{"compound": "HfZrTi2O8", "space_group": "C222", "system": "uniaxially strained by +1.6% along [001]", "method": "MACE-MPA-0 (machine-learned potential)", "energy relative to the unstrained cell [meV/atom]": 1.547, "uniaxial stress, positive in tension [GPa]": 2.346}
{"compound": "HfGeSiO6", "space_group": "P2", "method": "r²SCAN", "volume [Å³ per atom]": 17.9}
{"compound": "CdBrI", "system": "2D slab, strained -0.8% along both in-plane axes", "method": "WC", "energy relative to the unstrained cell [meV/atom]": 0.754, "mean in-plane stress, positive in tension [N/m]": -0.322}
{"compound": "MoAg", "space_group": "Cmmm", "system": "-1% biaxial strain in the (100) plane", "method": "RPBE", "density of states within about 0.2 eV of the Fermi level [states/eV per atom]": 0.729, "mean Fermi velocity [10⁵ m/s]": 5.484}
{"compound": "MgSnAs2", "space_group": "P3m1", "method": "SCAN", "density of states within about 0.2 eV of the Fermi level [states/eV per atom]": 0.070}
{"compound": "Hg3Zn3S5Se", "space_group": "P3m1", "system": "under biaxial strain of -1% in the (0001) plane", "method": "Stillinger-Weber (force field)", "energy relative to the unstrained cell [meV/atom]": 1.816, "mean in-plane stress, positive in tension [GPa]": -1.254}
{"compound": "ordered Sc0.5In0.5N", "space_group": "P3m1", "system": "under biaxial strain of +0.75% in the (0001) plane", "method": "r²SCAN", "volume [Å³ per atom]": 15.0}
{"compound": "sodium selenate", "space_group": "Fddd", "method": "PBE+D3(BJ)", "volume [Å³ per atom]": 14.2, "measured": "volume 13.94 Å³/atom (diffraction)"}
{"compound": "6H-silicon carbide", "space_group": "P63mc", "system": "+1.6% biaxial (0001) strain at constant perpendicular cell length", "method": "mBJ", "mean electron effective mass [electron masses]": 0.52, "measured": "unstrained SiC (6H, P63mc): electron mass 0.69 m_e"}
{"compound": "SnHfN2", "space_group": "Ima2", "method": "GGA-PBEsol", "volume [Å³ per atom]": 16.6}
{"compound": "ordered Sn0.75Si0.25C", "space_group": "P-43m", "system": "under biaxial strain of +2.4% in the (001) plane", "method": "HSE", "calculated band gap [eV]": 2.22}
{"compound": "ordered W0.25Mo0.75S2", "space_group": "Imm2", "system": "uniaxially strained by +1.5% along [100]", "method": "DFT-LDA", "calculated smallest direct gap [eV]": 1.442}
{"compound": "CoCd2TeO6", "space_group": "Fm-3m", "system": "in the CoPb2TeO6 lattice", "method": "revTPSS", "net magnetic moment [μB per atom]": 0.32}
{"compound": "Hf2Pt2S7Se", "space_group": "Cm", "method": "r²SCAN", "mean distance from the Pt site to its 6 nearest neighbours [Å]": 2.432}
{"compound": "Ba2SnTiO6", "space_group": "Fm-3m", "system": "+2% biaxial (001) strain at constant perpendicular cell length", "method": "GGA-PBE", "mean distance to the nearest neighbour [Å]": 2.209, "shortest distance from O to its first shell of neighbours [Å]": 1.992, "longest distance from O to its first shell of neighbours [Å]": 2.144}
{"compound": "ordered Mg0.5Zn0.5O", "space_group": "P3m1", "system": "under biaxial strain of +2% in the (0001) plane", "method": "rigid-ion Morse (force field)", "energy relative to the unstrained cell [meV/atom]": 3.562, "mean in-plane stress, positive in tension [GPa]": 2.008}
{"compound": "TiZrSi2O8", "space_group": "I-4m2", "method": "GGA-PBE", "formation energy [eV per atom]": -2.95}
{"compound": "Ti3VC2N2", "space_group": "Cm", "method": "GGA-PBEsol", "lattice constant a [Å]": 9.902, "lattice constant b [Å]": 2.972, "lattice constant c [Å]": 5.146, "density [g/cm³]": 5.489, "mean distance to the nearest neighbour [Å]": 2.078, "β of the conventional cell [°]": 99.90}
{"compound": "Fe2PtPdNi8", "space_group": "Pm", "method": "SevenNet-l3i5 (machine-learned potential)", "remark": "without LO-TO splitting", "highest zone-center phonon frequency [cm⁻¹]": 272}
{"compound": "ordered CuCl0.5I0.5", "space_group": "P4mm", "method": "PBE+D3(BJ)", "formation energy [eV per atom]": -0.31}
{"compound": "SrAl2TiO6", "space_group": "R32", "method": "DFT-LDA", "calculated band gap [eV]": 1.86}
{"compound": "barium indate", "space_group": "Ima2", "method": "GGA-PBEsol", "volume [Å³ per atom]": 16.8, "measured": "volume 16.97 Å³/atom (diffraction)"}
{"compound": "CaMg2Bi2", "space_group": "P-3m1", "system": "-0.5% uniaxial strain along [1-100]", "method": "GGA-PBEsol", "volume [Å³ per atom]": 29.4, "measured": "unstrained CaMg2Bi2 (P-3m1): volume 29.76 Å³/atom (diffraction)"}
{"compound": "PdAu2In3", "space_group": "R3m", "system": "pressurized to 4 GPa", "method": "GGA-PBE", "density of states within about 0.2 eV of the Fermi level [states/eV per atom]": 0.399}
{"compound": "Hg2CoF6", "space_group": "Pnnm", "method": "PBE+U", "volume [Å³ per atom]": 15.6}
{"compound": "TaTiMo2", "space_group": "P2/m", "method": "GGA-PBE", "lowest optical phonon at the zone centre (negative if imaginary) [cm⁻¹]": 134.5}
{"compound": "AuCu2", "space_group": "P-3m1", "method": "MS2", "density of states within about 0.2 eV of the Fermi level [states/eV per atom]": 0.296, "mean Fermi velocity [10⁵ m/s]": 10.53}
{"compound": "Pb2AlTaO6", "space_group": "P4/mmm", "system": "under biaxial strain of +0.5% in the (001) plane", "method": "GGA-PBEsol", "remark": "doubtful", "mean electron effective mass [electron masses]": 0.43}
{"compound": "TaTiCSi", "space_group": "R3m", "method": "PET-OMAD-S (machine-learned potential)", "elastic constant C44 [GPa]": 30.20}
{"compound": "KBe2BO3F2", "space_group": "R-3c", "method": "GGA-PBEsol", "remark": "without LO-TO splitting", "highest zone-center phonon frequency [cm⁻¹]": 1298}
{"compound": "LaYSc2O6", "space_group": "I-42m", "system": "under biaxial strain of +1.5% in the (110) plane", "method": "MACE-MPA-0 (machine-learned potential)", "energy relative to the unstrained cell [meV/atom]": 6.126, "mean in-plane stress, positive in tension [GPa]": 4.843}
{"compound": "VReS2Te2", "space_group": "P-6m2", "method": "PBE+D3(BJ)", "net magnetic moment [μB per atom]": 0.14}